## zircon-type LuVO4 (I41/amd)
DFT (r2SCAN) results
bulk modulus: 151 GPa
experiment: bulk modulus = 147 GPa (powder, high-pressure X-ray diffraction in methanol-ethanol)

## In2GeTe (I-42d)
r²SCAN+rVV10 results
bulk modulus: 45 GPa

## Hf₅N₂ (hafnium nitride) (C2/c, No. 15)
DFT (r2SCAN) results
bulk modulus: 174 GPa

## MgZrBi (P4/nmm)
DFT (r2SCAN) results
bulk modulus: 69 GPa

## Sr-La-Ni-In compound SrLa₄Ni₆In₁₁ (Cmmm, No. 65)
DFT (r2SCAN) results
bulk modulus: 76 GPa

## platinum ditelluride (PtTe₂) (P3̄m1, No. 164)
DFT (r2SCAN) results
bulk modulus: 41 GPa

## Mn-Fe-Ga compound MnFe₂Ga₃ (P4/mmm, No. 123)
DFT (r2SCAN) results
bulk modulus: 123 GPa

## Cu₂InAlS₄ (copper indium aluminum sulfide) (I4̄, No. 82)
DFT (r2SCAN) results
bulk modulus: 80 GPa